Q: What does DFT (PBEsol) give for Al2GaIn2As5 (11-20) (R3m) (4.1 Å film)?
A: The ionisation energy is 5.37 eV.

Task: estimate the DFT (PBEsol) result for a two-dimensional crystal of Ge2SeS.
Answer: ionisation energy 4.42 eV

Q: What does DFT (PBEsol) give for Ca4SiGe (101) (P4/mmm) (16.4 Å film)?
A: The ionisation energy is 2.85 eV.

Q: What does DFT (r2SCAN) give for a (11-20) film of GeTe (about 10 Å thick)?
A: The ionisation energy is 4.86 eV.

Task: estimate the DFT (PBEsol) result for the (010) surface of orthorhombic CaCl2 (Pnnm) (9.6 Å film).
Answer: ionisation energy 7.81 eV

Task: estimate the DFT (PBE) result for the (110) surface of zinc-blende SiGe (F-43m) (13.8 Å film, hydrogen-capped).
Answer: ionisation energy 4.52 eV

Task: estimate the PBE+D4 result for InLiAsCl (11-20) (R3m) (4.2 Å film).
Answer: ionisation energy 5.36 eV

Q: What does revPBE give for the (100) surface of Hg5Se2Te3 (C2) (15.4 Å film)?
A: The ionisation energy is 5.25 eV.

Task: estimate the DFT (PBE) result for ZrHfSr2O6 (001) (P2_1/c) (5.9 Å film).
Answer: ionisation energy 4.96 eV

Task: estimate the DFT (PBE) result for zinc monoxide (10-10) (11.4 Å film).
Answer: ionisation energy 5.81 eV
Measurements on it find an ionisation energy of 7.82 eV ((10-10) face).

Task: estimate the DFT (LDA) result for Al3GaAs4 (11-20) (R3m) (4.0 Å film).
Answer: ionisation energy 5.71 eV

Task: estimate the hybrid DFT (HSE06) result for a two-dimensional crystal of CrPSe4 (C2/m) (1 layer).
Answer: ionisation energy 6.00 eV

Q: What does vdW-DF-C09 give for a sheet of MgPb3O4 (I4mm) (2 layers)?
A: The ionisation energy is 4.31 eV.

Task: estimate the DFT (PBE) result for ZnBaAsF (100) (P4/nmm) (4.2 Å film).
Answer: ionisation energy 3.98 eV

Q: What does DFT (PBE) give for wurtzite mercury(II) sulfide (11-20) (8.3 Å film)?
A: The ionisation energy is 5.70 eV.
Measurements on HgS (phase not stated) find an ionisation energy of 5.9 eV (photoelectric threshold).

Task: estimate the PBE+D3(BJ) result for a two-dimensional crystal of β-indium(II) selenide (3 layers).
Answer: ionisation energy 5.52 eV

Q: What does PBE0@PBE give for tetragonal silver gallium disulfide (110) (4.1 Å film)?
A: The ionisation energy is 7.53 eV.

Task: estimate the HSE06@PBE result for AlIn2As3 (010) (Imm2) (18.9 Å film).
Answer: ionisation energy 5.29 eV

Q: What does PBE0@PBE give for a two-dimensional crystal of cadmium dichloride (R-3m) (1 layer)?
A: The ionisation energy is 9.35 eV.

Task: estimate the DFT (PBEsol) result for alpha-quartz silicon(IV) oxide (0001) (P3_221) (9.1 Å film).
Answer: ionisation energy 8.36 eV
As measured, SiO2 (amorphous) has an ionisation energy of 9.4 eV.

Task: estimate the DFT (PBEsol) result for antifluorite dipotassium monoxide (110) (4.5 Å film).
Answer: ionisation energy 2.29 eV

Task: estimate the PBEsol+D3(BJ) result for hexagonal lanthanum oxysulphide (10-11) (P-3m1) (12.4 Å film).
Answer: ionisation energy 4.83 eV

Task: estimate the DFT (PBEsol) result for GeSiO4 (110) (I4_1md) (8.6 Å film).
Answer: ionisation energy 8.48 eV

Task: estimate the vdW-DF result for cadmium(II) telluride (110) (9.1 Å film).
Answer: ionisation energy 5.28 eV
Experimentally, it has an ionisation energy of 5.78 eV ((110) face, photothreshold).

Task: estimate the DFT (PBEsol) result for AlGa2PAs2 (010) (Cm) (5.9 Å film).
Answer: ionisation energy 5.25 eV

Task: estimate the LAK result for a sheet of PtZnO2 (P4/nmm) (2 layers).
Answer: ionisation energy 5.91 eV

Q: What does PBEsol+D3 give for Ga2PAs (100) (P-4m2) (17.7 Å film)?
A: The ionisation energy is 4.93 eV.

Task: estimate the DFT (LDA) result for AlIn3As4 (010) (Cm) (10.5 Å film).
Answer: ionisation energy 5.17 eV

Task: estimate the hybrid DFT (HSE06) result for a two-dimensional crystal of bulk Janus 3R-MoSSe (1 layer) (remark: doubtful).
Answer: ionisation energy 5.69 eV

Task: estimate the PBE0@PBE result for a sheet of beta-GaS (P63/mmc) (2 layers).
Answer: ionisation energy 6.78 eV
Measurements on GaS (P63/mmc) find an ionisation energy of 6.5 eV.

Task: estimate the HSE06@PBE result for a two-dimensional crystal of BiSbSe2Te (R3m) (1 layer).
Answer: ionisation energy 5.81 eV

Task: estimate the PBE+D3(BJ) result for a two-dimensional crystal of Pt2SnSe6 (C2/m) (2 layers).
Answer: ionisation energy 5.34 eV